First-principles data

Y₂AlCo₂Ir (C2/m)
functional: SCAN+rVV10
calculated VBM–CBM gap: 0.00 eV

Ga₃Al₂N₂P₃ (I4̄m2)
functional: HSE
calculated VBM–CBM gap: 0.81 eV

YPt₂GaSi (P4/nmm), (100) facet, slab thickness = 8.3 Å
functional: BEEF-vdW
calculated VBM–CBM gap: 0.00 eV

Ti₈Ge₄AlSnPb₂ (C2/m)
functional: HSE12
remark: doubtful: it relaxed to a cell whose proportions differ from the given one's by over 8%
calculated VBM–CBM gap: 0.00 eV

Rh₅Cu₂ (Immm)
functional: BLYP
calculated VBM–CBM gap: 0.00 eV

LaSnSe (P4/nmm), (100) surface, 4.2 Å film
functional: HSE12
remark: doubtful
calculated VBM–CBM gap: 0.77 eV

SrPdAs (P63/mmc), (11-20) surface, 6.4 Å film
functional: HSE
calculated VBM–CBM gap: 0.00 eV

Cs2TcBr6 (Fm-3m), (110) surface, 3.7 Å film
functional: r2SCAN+SOC
calculated VBM–CBM gap: 0.00 eV

LaHf2Ir2 (I4/mmm)
functional: GGA-PBEsol
calculated VBM–CBM gap: 0.00 eV

Hf3ZrC2N2 (R3m), (11-20) surface, 8.1 Å film
functional: HSE
calculated VBM–CBM gap: 0.00 eV

InAlNSb (P3m1)
functional: HSE
calculated VBM–CBM gap: 0.00 eV

RuCo₄In₃ (P4/mmm)
functional: r²SCAN
calculated VBM–CBM gap: 0.00 eV

TiMo₂Si₃Ge₃ (C2)
functional: HSE
calculated VBM–CBM gap: 0.00 eV

SrCaU₂O₈ (P2/m)
functional: HISS+SOC
calculated VBM–CBM gap: 4.17 eV

ZrTiO₄ (P4̄2₁m)
functional: HSE
calculated VBM–CBM gap: 3.92 eV
measured: ZrTiO4 (alloy, Pbcn): band gap = 3.65 eV (diffuse reflectance at room temperature)

Cs₂CuBrCl₆ (I4/mmm), (100) facet, slab thickness = 11.2 Å
functional: HSE
calculated VBM–CBM gap: 1.53 eV